Computed values

In the lab, CuGaS2 (I-42d) shows a volume of 18.75 Å³/atom (diffraction). DFT-LDA predicts that chalcopyrite copper gallium disulfide has an atomic volume of 18.0 A^3/atom.

HSE06 hybrid DFT gives rhombohedral FeKSe$_{3}$ [No. 166] a maximum atom-resolved spin moment of 2.209 μB.

SevenNet-l3i5 (machine-learned potential) predicts that TaMnRh2 [P4/mmm] (remark: doubtful: it relaxed to a cell whose proportions differ from the given one's by over 8%) has a softest optical mode frequency at q = 0 (negative if unstable) of -63.74 cm⁻¹.

LAK gives orthorhombic Pd$_{3}$TaSi$_{5}$ [No. 44] a density of electronic states g(E) within roughly 0.2 eV on either side of the Fermi level of 0.378 states/eV per atom.

r2SCAN meta-GGA gives AgBi3O6 [P2/m] a ρ of 9.020 g/cc, an average nearest-neighbour interatomic distance of 2.145 Å, a cell parameter a of 3.944 Å, a lattice parameter b of 5.686 Å, a c of 6.957 Å and a β (conventional cell) of 101.4 deg.

DFT (PBEsol) gives CsCl-type yttrium monophosphide (remark: doubtful) an average band velocity magnitude at E$_{F}$ of 3.751 10⁵ m/s.

MACE-MPA-0 (machine-learned potential) predicts that cubic As$_{2}$Ir$_{2}$O$_{7}$ [No. 227] has an atomic volume of 11.3 A^3/atom.

HSE06 hybrid DFT gives trigonal PtCdF$_{6}$ [No. 163] (on the lattice of ZnPtF6) (remark: doubtful) a hole effective mass m$_{h}$* harmonically averaged over directions of 3.534 m_e.